Relaxed structures from a DFT study of Sr on Al's site in AlSb (F-43m)

They can include metastable forms and reference structures, such as a clean host or a free molecule. Learned potentials proposed many of the starting structures, and made any amorphous part.

A periodic cell (Al26Sb27Sr, charge -1), relaxed in DD-RSH-CAM with forces of up to 0.11 eV/Å left:
54
Lattice="9.2372 0 -9.2372 0 9.2372 -9.2372 9.2372 9.2372 0" pbc="T T T"
Sr 17.968 17.642 -18.106
Sb 10.644 10.703 -17.015
Sb 13.742 13.747 -16.974
Sb 16.145 16.171 -16.134
Al 12.289 9.342 -15.449
Al 15.403 12.348 -15.398
Sb 10.792 7.754 -13.873
Sb 13.859 10.799 -13.875
Sb 7.729 10.864 -13.86
Sb 10.806 13.876 -13.921
Sb 16.989 13.769 -13.768
Sb 13.81 17.051 -13.816
Al 6.181 6.204 -12.38
Al 12.329 6.21 -12.313
Al 9.241 9.282 -12.329
Al 15.441 9.353 -12.304
Al 12.344 12.367 -12.346
Al 9.245 3.026 -12.226
Sb 10.909 16.936 -10.888
Sb 10.792 4.657 -10.781
Sb 7.705 7.738 -10.797
Sb 13.89 7.76 -10.78
Sb 10.799 10.826 -10.796
Sb 4.641 10.86 -10.782
Sb 13.92 13.888 -10.822
Sb 7.766 13.953 -10.801
Sb 16.987 10.767 -10.691
Al 6.209 3.128 -9.298
Al 3.164 6.209 -9.33
Al 6.172 9.289 -9.26
Al 9.262 12.367 -9.251
Al 12.2 2.995 -9.229
Al 9.249 6.201 -9.248
Al 12.335 9.287 -9.237
Sb 10.823 13.948 -7.764
Sb 7.71 4.672 -7.702
Sb 10.798 7.742 -7.705
Sb 4.625 7.764 -7.716
Sb 7.721 10.826 -7.715
Sb 13.873 10.873 -7.736
Al 9.296 3.098 -6.216
Al 3.098 3.166 -6.178
Al 6.19 6.245 -6.174
Al 12.364 6.199 -6.173
Al 9.269 9.294 -6.166
Al 6.114 0.111 -6.117
Al 0.046 6.079 -6.062
Sb 4.643 4.701 -4.633
Sb 7.73 7.77 -4.612
Sb 10.795 10.862 -4.636
Al 3.083 0.104 -3.078
Al 6.183 3.167 -3.082
Al 9.341 6.212 -3.146
Al 6.039 6.057 -0.024
